Hg2ClI (space group I4mm), +3% uniaxial strain along [110] by rev-vdW-DF2 => volume 32.8 A^3/atom
PbZrO₃ (space group Amm2, #38) by PET-MAD-S 1.6 (machine-learned potential) => volume 14.6 A^3/atom [experimental value: volume 14.36 Å³/atom (diffraction)]